* LuZnPO [R-3m]: LDA (VWN) theoretical electronic band gap 0.84 eV
* TiS [P-62m]: HSE06 theoretical electronic band gap 0.00 eV
* cubic WO3, +3.6% biaxial strain in the (111) plane: HSE06 theoretical electronic band gap 1.60 eV; vs expt.: WO3 (P21/c): band gap 2.6 eV (n-type)
* Ba2Nb2O7 [C2/m], at 12 GPa: HSE06 theoretical electronic band gap 4.47 eV
* LaRh2B2C [I4/mmm], on the lattice of LaRh2B2N: HSE06 theoretical electronic band gap 0.00 eV
* cassiterite (SnO2), +3% shear strain between [001] and [110]: HSEsol theoretical electronic band gap 2.67 eV; vs expt.: unstrained SnO2 (rutile, P42/mnm): band gap 3.8 eV (powder, UV-vis-NIR diffuse reflectance)
* GeF4 [I-43m], at 3 GPa: HSE06+D3 theoretical electronic band gap 7.84 eV
* SrCaSi [P42/mmc]: TASK theoretical electronic band gap 0.78 eV
* RbKNaRhH6 [P3m1]: HSE06 theoretical electronic band gap 4.46 eV
* BaCd2S3 [Immm]: r²SCAN theoretical electronic band gap 1.39 eV
* GeSi3O8 [P2/m]: DD-PBE0 theoretical electronic band gap 7.13 eV
* NbWSSe3 [P3m1], +0.8% biaxial strain in the (0001) plane: HSEsol theoretical electronic band gap 0.00 eV
* Ba4MgTe5 [R-3m]: DD-r2SCANH theoretical electronic band gap 2.63 eV
* α-Zr2N2S: HSE06 theoretical electronic band gap 1.47 eV; vs expt.: Zr2N2S (P63/mmc): optical gap 2.9 eV (film, nanostructure, 99 nm, ellipsometry)
* WCu [Pmmn]: HSE06 theoretical electronic band gap 0.00 eV
* Cu2InGaS4 [I-4]: PBEsol theoretical electronic band gap 0.40 eV
* Ca2SSe [R-3m]: DD-RSH-CAM theoretical electronic band gap 3.69 eV
* Sr5Al [R32], on the lattice of Sr5Mg: HSE12 theoretical electronic band gap 0.00 eV
* WPd2Ag [P4/mmm], -0.75% biaxial strain in the (001) plane: r²SCAN theoretical electronic band gap 0.00 eV
* MnRu2Bi [Fm-3m], on the lattice of MnRu2Sb: HSE06 theoretical electronic band gap 0.00 eV
* paraguanajuatite (Bi2Se3), -4.5% uniaxial strain along [0001]: rVV10 theoretical electronic band gap 0.00 eV; vs expt.: unstrained Bi2Se3 (tetradymite, R-3m): band gap 0.27 eV (298 K)
* 1T-TaSe2, +1% uniaxial strain along [1-100]: rev-vdW-DF2 theoretical electronic band gap 0.00 eV; vs expt.: unstrained TaSe2 (2H, P63/mmc): band gap 0 eV (a metal, no gap)
* SrPdCu2 [R-3m]: r²SCAN theoretical electronic band gap 0.00 eV
* CsK2Cl3 [P-3m1]: r2SCAN+D3(BJ) theoretical electronic band gap 5.54 eV
* Hf2TiRh9 [P-3m1]: HSE06 theoretical electronic band gap 0.00 eV
* Nb4AsP3 [C2], +0.75% biaxial strain in the (001) plane: r²SCAN theoretical electronic band gap 0.00 eV
* Bi2O2Se [I4/mmm]: HSE06 theoretical electronic band gap 1.15 eV
* HfPtSSe3 [P3m1], +4.5% biaxial strain in the (0001) plane: rMGGAC theoretical electronic band gap 0.85 eV
* BiFeB2O6 [R-3], on the lattice of YFeB2O6: HISS theoretical electronic band gap 3.66 eV
* Li5Pd [P-62m]: HSE06 theoretical electronic band gap 0.00 eV
* Cs2Ag2TiSe4 [C222]: rMS-RPBEl theoretical electronic band gap 1.59 eV
* AlGa3SiO8 [Cm]: HSEsol theoretical electronic band gap 4.88 eV